Computed values

crystal, symmetry, system, theory, remark, result, lab value
Heusler-type trimanganese silicide, -, "Ge substituting for Si, sublattice concentration 1/8", PBEsol+DMFT, doubtful: the result may owe much to the strain of another method's geometry, largest lasting moment of a d shell in the paramagnet 2.428 μB; largest instantaneous moment of a d shell 2.845 μB, -
monoclinic Ga₃Al₂BAs₆, #8, -, DFT-PBEsol, -, volume 21.2 Å³/atom, -
BaPt4Al6, P-6m2, "neutral Al interstitial, 33-atom cell", DFT-PBEsol, -, density of states within about 0.4 eV of the Fermi level 0.338 states/eV per atom, -
orthorhombic cobalt phosphosulphide (CoPS), #31, "(010) slab, 13.1 Å thick film", DFT-PBEsol, doubtful, work function 5.10 eV, -
rhombohedral potassium hexafluoroosmate(V) (KOsF₆), #148, -, DFT-r2SCAN, -, formation energy -2.36 eV/atom, -
monoclinic PdPt₃O₂Cl₄, #12, -, DFT-PBEsol, -, formation energy -0.35 eV/atom, -
hexagonal Mo₃RuN₄, #187, "Nb substituting for Mo (site 1 of 4), doped with 5.56% niobium", DFT-PBEsol, "doubtful: the cells may differ in a second way, such as a distortion that only some of them made, so their differences needn't come from the stated change", density of states within about 0.4 eV of the Fermi level 0.539 states/eV per atom, -
monoclinic Ni₃Cu₇, #12, -, BEEF-vdW, doubtful: it includes the strain energy of another functional's geometry, formation energy 0.04 eV/atom, -
orthorhombic La₄SbSe₂S, #74, "(110) slab, 12.2 Å thick film", DFT-PBEsol, -, density of states within about 0.2 eV of the Fermi level 0.565 states/eV per atom, -
Na2LiCoH6, Fm-3m, "(110) surface, 9.9 Å film", DFT-HSE06, -, distance between the film's outermost nuclei 9.507 Å; shortest distance between two atoms 1.505 Å, -
orthorhombic LaAgGa₂, #63, -, DFT-PBEsol, -, volume 20.6 Å³/atom, -
tetragonal Sc₂RhPd, #123, -, MACE-MPA-0 (machine-learned potential), -, bulk modulus 117 GPa, -
monoclinic LaIn₂BiSe₄, #10, "As substituting for Se (next to 2 Bi, 3 In and 1 La), sublattice concentration 1/16", DFT-PBEsol, -, calculated gap between filled and empty levels 0.000 eV, -
orthorhombic Au₃AgSn₂, #63, "(010) slab, 7.6 Å thick film", DFT-r2SCAN, "doubtful: the cells may differ in a second way, such as a distortion that only some of them made, so their differences needn't come from the stated change", surface energy 0.72 J/m2, -
tetragonal HfTiPdCu, #99, "(110) slab, 4.5 Å thick film", DFT-r2SCAN, -, mean distance to the nearest neighbour 2.511 Å; distance between the film's outermost nuclei 2.248 Å; shortest distance between two atoms 2.454 Å, -
orthorhombic SrZrSb₂O₈, #65, -, SevenNet-l3i5+D3(BJ) (machine-learned potential), -, elastic Debye temperature 485.8 K, -
monoclinic CdZn₅O₆, #6, "Mn substituting for Zn (site 4 of 5), sublattice concentration 1/10", DFT-r2SCAN, -, calculated widest gap near the Fermi level 0.222 eV; calculated gap between filled and empty levels 0.000 eV, -
tetragonal Ag₂HgGeSe₄, #121, -, SevenNet-0 (machine-learned potential), without LO-TO splitting, highest zone-center phonon frequency 241 cm-1, -
tetragonal Zr₃Pd₅, #123, "(110) slab, 12.2 Å thick film", DFT-r2SCAN, -, work function 4.00 eV, -
cubic neptunium monoantimonide (NpSb), #225, -, PBEsol+SOC, -, "density of states within about 0.4 eV of the Fermi level 2.849 states/eV per atom; largest spin moment on one atom 3.335 μB; largest orbital moment on one atom, in size 4.075 μB", "ordered moment = 2.5 μB (polycrystal, for Np)"
tetragonal Cd₂Hg₂SeTe₃, #115, "Zn substituting for Hg, sublattice concentration 1/8", CAM-B3LYP, -, calculated widest gap near the Fermi level 2.863 eV; calculated gap between filled and empty levels 2.863 eV, -
SrCa2ZnO4, Cmcm, "Hg substituting for Zn, 1 in 4", DFT-r2SCAN, -, substitution energy 3.37 eV, -
Sr2AlGeP, P21/m, "(010) surface, 4.2 Å film", DFT-HSE06, -, electron affinity 1.84 eV, -
monoclinic In₃GaAl₃P₇, #8, -, r2SCAN+D3(BJ), -, calculated widest gap near the Fermi level 1.432 eV; calculated gap between filled and empty levels 1.432 eV, -